compound	space group	system	functional	incompressibility [GPa]	experiment
AlNb₂C MAX phase	-	-	MS2	185	bulk modulus 165 GPa (sound velocities)
NaCl-type barium selenide	-	-	r2SCANh	39	bulk modulus 41.5 GPa
Fe₂Ca₃Si₃O₁₂ garnet	-	-	BLYP	128	bulk modulus 159 GPa (andradite (garnet), single crystal, single-crystal X-ray diffraction)
sodium manganese trifluoride	#62	-	r2SCAN	68	-
skutterudite Fe₄CeP₁₂	-	-	HSEsol	177	bulk modulus 162 GPa (filled skutterudite, high-pressure X-ray diffraction)
Ba4Ru3O10	Cmce	-	r2SCANh	111	bulk modulus 113.3 GPa (X-ray diffraction to 5.4 GPa)
cubic boron arsenide	-	-	PET-OMat, Reuss's bound at 300 K, on a structure that the potential relaxed and DFT didn't	124	bulk modulus 148 GPa (zinc blende)
calcite-type manganese carbonate	-	-	r2SCANh	115	bulk modulus 108 GPa (compression equation of state)
cobalt(II,III) oxide	#227	-	PET-OMat, Reuss's bound at 300 K, on a structure that the potential relaxed and DFT didn't	186	bulk modulus 190.5 GPa (polycrystal, 295 K, resonant ultrasound spectroscopy)
hexagonal close-packed lutetium	-	-	rev-vdW-DF2	50	bulk modulus 48 GPa (polycrystal, 298 K)
rock-salt hafnium nitride	#225	-	r2SCAN+D4	286	bulk modulus 260 GPa
orthorhombic CsPbBr3	Pnma	-	vdW-DF-cx, Reuss's bound, as under hydrostatic pressure	16	bulk modulus 17.5 GPa (orthorhombic perovskite, 300 K, high-pressure synchrotron powder XRD)
B4C	Cm	on the r2SCAN structure	RPA	245	B4C (rhombohedral, R-3m): bulk modulus 254 GPa (298 K)
mullite-type Mn₂BiO₅	-	-	HSEsol, Reuss's bound, as under hydrostatic pressure	149	bulk modulus 138 GPa (synchrotron powder XRD in diamond anvil cell)
alpha-molybdenum disilicide	-	-	r2SCAN	219	bulk modulus 210 GPa
ferroelectric LiNbO3	R3c	-	r2SCAN+rVV10	122	bulk modulus 112 GPa